{"formula": "Ti3N", "sg": "R-3c", "xc": "PBEsol", "formation energy [eV/atom]": -1.07}
{"formula": "monoclinic wolframite scandium niobate", "case": "lithium atom occupying a niobium lattice site, site fraction 1/4", "xc": "PBEsol", "remark": "doubtful", "theoretical widest band gap in the vicinity of the Fermi level [eV]": 2.769, "experiment": "undoped ScNbO4 (monoclinic wolframite-type, P2/c): band gap = 4.8 eV (powder, UV-vis diffuse reflectance)"}
{"formula": "PbSn2Se2Te(11-20)", "sg": "P3m1", "case": "slab thickness = 8.6 Å", "xc": "HISS+SOC", "theoretical band gap [eV]": 1.34}
{"formula": "YbPdPb", "sg": "P-62m", "xc": "HSE06", "theoretical band gap [eV]": 0.00}
{"formula": "Fe2Co2Al7", "sg": "C2/m", "case": "(010) surface, 11.1 Å film", "xc": "HSE03", "density of states within about 0.2 eV of the Fermi energy [states/eV per atom]": 0.198, "spin polarisation in the vicinity of the Fermi level [%]": 13.18, "maximum local spin moment [μ_B]": 2.553}
{"formula": "Mg4Rh5Zn(110)", "sg": "P4/mmm", "case": "slab thickness = 8.7 Å", "xc": "r2SCAN", "surface formation energy [J/m2]": 1.70}
{"formula": "In2CuAu3Sn3", "sg": "P3m1", "case": "zinc atom occupying an indium lattice site (4-fold site), site fraction 1/8", "xc": "HSE06", "remark": "doubtful", "substitutional energy [eV]": 0.09}
{"formula": "CdZnGeO4", "sg": "Imma", "xc": "DD-RSH-CAM", "theoretical widest band gap in the vicinity of the Fermi level [eV]": 4.096, "theoretical energy gap between occupied and unoccupied states [eV]": 4.096}
{"formula": "TiCuAl2", "sg": "R-3m", "xc": "HISS", "density of states within about 0.4 eV of the Fermi energy [states/eV per atom]": 0.564}
{"formula": "zinc oxide(100)", "sg": "I4/m", "case": "slab thickness = 8.2 Å", "xc": "HSE06", "surface formation energy [J/m2]": 0.60}
{"formula": "Ga6AlN3P4", "sg": "R3m", "case": "neutral Al-on-Ga antisite (site 2 of 6), 42-atom cell", "xc": "r2SCAN", "average displacement of first-nearest-neighbor atoms away from the defect site [Å]": 0.004, "largest displacement of a host atom [Å]": 0.013}
{"formula": "Fe2Pt3Al", "sg": "Cmmm", "xc": "PET-OMat-S (machine-learned potential)", "remark": "without LO-TO splitting", "highest Γ-point phonon frequency [cm-1]": 320}
{"formula": "MgCo6Zn6", "sg": "Immm", "case": "neutral antisite cobalt on the zinc sublattice (site 2 of 3), 26-atom supercell, referenced to the pure elements", "xc": "SevenNet-l3i5 (machine-learned potential)", "defect formation energy [eV]": 0.59}
{"formula": "Sc2Zr2Se3S3", "sg": "Pm", "xc": "SevenNet-0 (machine-learned potential)", "polycrystalline transverse sound velocity [km/s]": 2.380, "ΘD (elastic) [K]": 272.6}
{"formula": "Sn4GeSe10", "sg": "C2/m", "xc": "r2SCAN+D3(BJ)", "average volume per atom [Å^3/atom]": 25.7}
{"formula": "Zr4SiC2", "sg": "P21/m", "case": "neutral zirconium vacancy (4-fold site), 28-atom supercell, referenced to the pure elements", "xc": "r2SCAN+D3(BJ)-ATM", "defect formation energy [eV]": 6.21}
{"formula": "MnNi3", "sg": "R-3m", "xc": "PBEsol", "magnetic moment [μB/atom]": 1.12, "experiment": "MnNi3 (Pm-3m): saturation moment per atom = 1.015 μB (ordered, annealed 3 weeks at 470 C, extrapolated to infinite field and 0 K, specific magnetization)"}
{"formula": "PtPdSi2(010)", "sg": "P21/m", "case": "slab thickness = 7.1 Å", "xc": "PBEsol", "workfunction [eV]": 4.88}
{"formula": "WSb2S(010)", "sg": "C2/m", "case": "slab thickness = 7.9 Å", "xc": "r2SCAN", "mean nearest-neighbour (NN) spacing [Å]": 2.545, "film thickness measured between the outermost atomic centers [Å]": 6.910, "minimum nearest-neighbour distance [Å]": 2.254}
{"formula": "lead iodide", "sg": "P3m1", "case": "ultrathin sheet, 3-layer stack", "xc": "HSE06", "theoretical band gap [eV]": 3.08, "experiment": "PbI2 (R-3m): band gap = 2.98 eV (film, 1 layer, scanning tunnelling spectroscopy)"}
{"formula": "Y4AgSeS2", "sg": "P2/m", "case": "neutral Se-on-S antisite (site 1 of 2), 32-atom cell, from the pure elements", "xc": "PBEsol", "defect formation energy [eV]": 0.57}
{"formula": "In2NAs(110)", "sg": "Pmc21", "case": "slab thickness = 6.7 Å", "xc": "HSE06", "ionization energy [eV]": 5.56}
{"formula": "Rb2AsP2", "sg": "Fmmm", "case": "neutral antisite arsenic on the phosphorus sublattice, 50-atom supercell, referenced to the pure elements", "xc": "MACE-MPA-0 (machine-learned potential)", "defect formation energy [eV]": 0.09}
{"formula": "K2SnI6", "sg": "P21/c", "xc": "r2SCAN", "a-axis lattice constant [Å]": 8.042, "length of lattice vector b [Å]": 8.369, "c-axis length [Å]": 13.89, "volumetric mass density [g/cm3]": 4.145, "mean nearest-neighbour (NN) spacing [Å]": 3.043, "interaxial angle β in the conventional cell [degrees]": 124.8}
{"formula": "SnGe2Si3N8", "sg": "R-3m", "case": "oxygen atom occupying a nitrogen lattice site (next to 1 Ge and 3 Si), site fraction 1/16", "xc": "r2SCAN", "substitutional energy [eV]": -1.58}
{"formula": "SrMg4(110)", "sg": "I4/m", "case": "slab thickness = 10.2 Å", "xc": "vdW-DF-cx", "density of states within about 0.2 eV of the Fermi energy [states/eV per atom]": 0.751}
{"formula": "VRu3", "case": "(111) surface slab, thickness ≈ 9 Å, Zn substituted for the outermost Ru", "xc": "PBEsol+DMFT", "maximum PM-phase persistent d-shell moment [μ_B]": 0.313, "max. d-shell μ_inst [μ_B]": 1.950, "quasiparticle mass enhancement 1/Z": 1.258}
{"formula": "Cu4Cd2TiSnSe4Te4", "sg": "Amm2", "xc": "r2SCAN", "volumetric mass density [g/cm3]": 5.729, "mean nearest-neighbour (NN) spacing [Å]": 2.515, "a-axis lattice constant [Å]": 8.494, "length of lattice vector b [Å]": 8.518, "c-axis length [Å]": 11.79, "average distance from Sn to its 4 nearest neighbors [Å]": 2.681}
{"formula": "Ti2Pd2Sn", "sg": "R-3m", "xc": "r2SCAN", "density of states within about 0.2 eV of the Fermi energy [states/eV per atom]": 0.500, "spin polarisation in the vicinity of the Fermi level [%]": 66.78, "maximum local spin moment [μ_B]": 0.907}
{"formula": "LaOsGe3", "sg": "I4mm", "xc": "HSE06", "density of states within about 0.4 eV of the Fermi energy [states/eV per atom]": 0.293}
{"formula": "V5Al2(001)", "sg": "C2/m", "case": "slab thickness = 19.9 Å", "xc": "HSE06", "theoretical band gap [eV]": 0.00}
{"formula": "CaCu2GaGe", "sg": "Imm2", "xc": "optB86b-vdW", "density of states within about 0.4 eV of the Fermi energy [states/eV per atom]": 0.375}